When Pd3S14W4 (P312, no. 149) is calculated with optB86b-vdW, the formation energy is -0.59 eV/atom. We ran r2SCAN+rVV10 on CaHgCl4 (P4/nbm) and found that its formation energy is -1.79 eV/atom. When LiPt2Zn (Fm-3m, no. 225) is calculated with PBEsol, the formation energy is -0.57 eV/atom. When B2Ca3H9Sb (P2_1, no. 4) (spin polarization neglected) is calculated with r2SCAN, the formation energy is -0.55 eV/atom. As measured, GaSe (phase not stated) has a formation enthalpy of -146.4 kJ/mol (298 K). We ran r2SCAN+D4 on GaSe (P3m1, no. 156) and found that its formation energy is -0.68 eV/atom. We ran r2SCAN+rVV10 on SnI3Cl3 (P-1) and found that its formation energy is -0.68 eV/atom. When Ca2ISi2 (R-3m, no. 166) is calculated with r2SCAN+rVV10, the formation energy is -0.85 eV/atom. When La3MgS4 (Pm-3m, no. 221) is calculated with r2SCAN+rVV10, the formation energy is -2.12 eV/atom. When B2Be2O5 (I-42m, no. 121) is calculated with r2SCAN, the formation energy is -2.65 eV/atom. When Cs2S3 (Cmc2_1, no. 36) is calculated with r2SCAN+rVV10, the formation energy is -1.02 eV/atom. As measured, GeS2 (P21/c) has a formation enthalpy of -125 kJ/mol, or -0.431 eV per atom (at 298 K, by fluorine bomb calorimetry). When GeS2 (Cmc2_1, no. 36) is calculated with r2SCAN, the formation energy is -0.36 eV/atom. We ran vdW-DF-cx on AuCsS (Cmcm, no. 63) and found that its formation energy is -0.80 eV/atom. When CsWO3(OH) (P21/c) is calculated with r2SCAN, the formation energy is -2.04 eV/atom. We ran r2SCAN on Ba7Sr (Im-3m, no. 229) and found that its formation energy is 0.00 eV/atom. We ran r2SCAN on AgCuS2Tl2 (P2_1/m, no. 11) and found that its formation energy is -0.27 eV/atom. We ran HSE06 on Ba2PdTe (R-3m, no. 166) and found that its formation energy is -1.25 eV/atom. We ran r2SCAN on Si2PH (Pnma) and found that its formation energy is -0.06 eV/atom. When B4BeZr (Cmmm, no. 65) is calculated with PBE, the formation energy is -0.50 eV/atom. When LiBa2Mg2N3 (P63/mmc) is calculated with r2SCAN, the formation energy is -0.59 eV/atom. When CaO2Se (P-1, no. 2) is calculated with optB86b-vdW, the formation energy is -1.97 eV/atom. We ran r2SCAN+rVV10 on Br12CdF48Rb10 (P422, no. 89) and found that its formation energy is -1.71 eV/atom. When BN3Zr4 (Pm-3m, no. 221) is calculated with r2SCAN, the formation energy is -1.67 eV/atom. When Ti3GeN2 (R3m) is calculated with r2SCAN, the formation energy is -1.49 eV/atom. When CaPd2H (I4/mmm) is calculated with r2SCAN, the formation energy is -0.49 eV/atom. We ran optB86b-vdW on F4GeSn (C2, no. 5) and found that its formation energy is -2.26 eV/atom. When Pd2Ta (Immm, no. 71) is calculated with r2SCAN, the formation energy is -0.46 eV/atom. When CaGe2In6 (P4/mmm, no. 123) (spin polarization neglected) is calculated with r2SCAN, the formation energy is -0.11 eV/atom. In the lab, Al2CaO4 (P21/c) shows a formation enthalpy of -2326.3 kJ/mol (298.15 K). We ran HSE06 on Al2CaO4-II and found that its formation energy is -3.16 eV/atom. When LuBi2ReO8 (C2) is calculated with r2SCAN, the formation energy is -1.92 eV/atom. When FeLi4Ni4O9 (C2/m, no. 12) is calculated with r2SCAN+U, the formation energy is -1.54 eV/atom. When Ga2SSe (P6_3mc, no. 186) is calculated with rev-vdW-DF2, the formation energy is -0.61 eV/atom. We ran HSE06 on Ca2O10RbSb3 (P4/mmm, no. 123) and found that its formation energy is -1.82 eV/atom.